Calculated properties

- Sr2CuGe2, (010) film, about 9 Å thick (on the ordered crystal's own axes), with Ba for the outermost Sr: r2SCAN meta-GGA work function φ 2.63 eV
- orthorhombic mercury sulfide [Pmn21, #31], Cd_Hg defect (4-fold site), 1 in 12: vdW-DF2 (remark: doubtful: it includes the strain energy of another functional's geometry) energy of substitution -1.31 eV
- γ-tellurium dioxide: r2SCAN+D4 cell volume per atom 15.4 Å³ per atom [experimental value: volume 15.23 Å³/atom (diffraction)]
- orthorhombic Sc3Cu(010) surface [Immm, #71], 7.1 Å film: r2SCAN+D3(BJ) surface energy per unit area 1.43 J m-2
- monoclinic Nb5VCr2 [C2, #5]: r2SCAN meta-GGA polycrystalline longitudinal sound velocity 5.508 km s⁻¹, polycrystalline transverse sound velocity 2.296 km s⁻¹, Debye temperature from elastic wave velocities 307.9 K
- MgCu2SiS4 [Pmn21], Ge substituting for Si, 1 in 4: HSE06 hybrid DFT calculated width of the largest electronic gap close to E_F 2.699 eV, calculated occupied-unoccupied gap 2.699 eV [experimental value: undoped MgCu2SiS4 (Pmn21): band gap 3.2 eV (powder, UV/Vis/NIR diffuse reflectance)]
- trigonal Na2Ba6PN [P-3m1, #164]: WC (remark: doubtful: it includes the strain energy of another functional's geometry) formation energy per atom -0.39 eV per atom
- Pd6NiCu [P4/mmm], neutral Ni-on-Pd antisite (next to 2 Cu, 2 Ni and 8 Pd), 32-atom cell: DFT (PBEsol) mean density of states in a window of roughly ±0.4 eV centred on E_F 1.387 states/eV per atom, spin polarization P close to the Fermi level -28.19 %, largest local spin magnetic moment μ_spin 0.832 μB
- Co5Ir7 [Cmmm]: HSE06 hybrid DFT (remark: doubtful: the cell isn't fully relaxed) mean density of states in a window of roughly ±0.4 eV centred on E_F 0.609 states/eV per atom, spin polarization P close to the Fermi level 8.21 %, largest local spin magnetic moment μ_spin 2.291 μB
- PdZrAs2 [P4/nmm], (100) surface, 9.7 Å film: DFT (PBEsol) work function φ 4.52 eV
- MgCd2STe2 [Imm2], (010) surface, 19.9 Å film: optB86b-vdW (remark: doubtful: it includes the strain energy of another functional's geometry) surface energy per unit area 0.36 J m-2
- Mg3La4Sc [P4/mmm]: HSE06 hybrid DFT calculated energy band gap 0.00 eV